formula	symmetry	experiment	theory	remark	formation energy [eV/atom]
Na2ScSbS4	P2/m	-	HSE06	-	-1.29
hexagonal HfZr5O6	P-62m	-	optB86b-vdW	doubtful: it includes the strain energy of another functional's geometry	-2.91
TaNb2Ag6	R-3m	-	vdW-DF-C09	doubtful: it includes the strain energy of another functional's geometry	0.25
rhombohedral KIrS2	R-3m	-	MACE-MPA-0 (machine-learned potential)	-	-0.69
Li2ZnSi	F-43m	-	r2SCAN	doubtful: it includes the strain energy of another functional's geometry	-0.28
tetragonal LiAgAl2S4	I-4	-	HSE06	-	-1.17
InGa2Te3	C2/m	-	OFR2	doubtful: it includes the strain energy of another functional's geometry	-0.37
rhombohedral PuB2C	R-3m	-	SOGGA	-	-0.47
orthorhombic Cr3CN	Cmcm	-	LDA	doubtful: it includes the strain energy of another functional's geometry	-0.45
HfTa2Rh3Zn6	Cmm2	-	PBEsol	-	-0.30
Sc3GeS2	P-3m1	-	HSE06	-	-1.67
tetragonal NiAu4	I4/m	-	mBEEF	doubtful: it includes the strain energy of another functional's geometry	0.05
orthorhombic VCoNi2Si5	Imm2	-	PBEsol	-	-0.50
monoclinic Pt3SSe2Te3	Cm	-	HSE06	doubtful: it includes the strain energy of another functional's geometry	-0.44
D0a NbNi3	-	formation enthalpy = -130 kJ/mol (give or take 0.049, by calorimetry)	HSE06	doubtful: it includes the strain energy of another functional's geometry	-0.23
trigonal InSn2Te3	P-3m1	-	HSE06	doubtful: it includes the strain energy of another functional's geometry	-0.28
CdHg3ZnTe5	R3m	-	BEEF-vdW	doubtful: it includes the strain energy of another functional's geometry	-0.18
orthorhombic Sc3Fe4Ge2Si2	Immm	-	HSE06	not the ground state; doubtful	-0.54
monoclinic Cu4SnSiSe2Te4	Cm	-	PBEsol	-	-0.11
KAg3ZrSe4	P-43m	-	MS-PBEl	-	-0.75
tetragonal MgLaPd2Zn	I-4m2	-	PET-OMat-S (machine-learned potential)	-	-0.67
orthorhombic HgPbSn4TeSSe4	Cmmm	-	PBEsol	-	-0.36
rhombohedral Ba3Pd2Ag7	R-3m	-	PBEsol	-	-0.23
Cr3Mo3Ge2	R32	-	SevenNet-l3i5 (machine-learned potential)	-	-0.15
rhombohedral Nb3V3CoRh	R3	-	LDA	doubtful: it includes the strain energy of another functional's geometry	-0.17
tetragonal ordered Cd0.8Hg0.2O	I4/m	-	N12	doubtful: it includes the strain energy of another functional's geometry	-0.81
tetragonal Rh4Al	I4/m	-	r2SCAN	-	-0.41
orthorhombic ZrRh	Cmcm	-	PBEsol	-	-0.80
monoclinic Ti2Ta2Nb2C3	C2/m	-	PBEsol	-	-0.63
rhombohedral Sc3Ti5N8	R-3m	-	LDA	doubtful: it includes the strain energy of another functional's geometry	-2.31
monoclinic ZnAs2	P2_1/c	formation enthalpy = -73.61 kJ/mol (emf of a molten-salt cell)	HSE06	doubtful: it includes the strain energy of another functional's geometry	-0.25
YInO3	P63cm	-	r2SCAN+rVV10	doubtful: it includes the strain energy of another functional's geometry	-2.93